DFT results

Ca2ZnN2 [I4/mmm], at 4 GPa
functional: HSEsol
calculated smallest direct gap: 2.008 eV
experimental value: Ca2ZnN2 (crystalline Ca2ZnN2, I4/mmm) at ambient pressure: smallest direct gap = 1.9 eV (powder)

ZnSr₂N₂ [I4/mmm], +2.25% equibiaxial strain in (001)
functional: PBE
calculated smallest direct gap: 0.891 eV

RbI [Fm3̄m], lattice parameters set to KI values
functional: PBEsol
calculated smallest direct gap: 4.039 eV
experimental value: unstrained RbI (Fm-3m): band gap = 6.24 eV (from Wannier series limit, n=1 and 2 lines, optical exciton series)

AgScO₂ [P6₃/mmc]
functional: HSE06
calculated smallest direct gap: 4.206 eV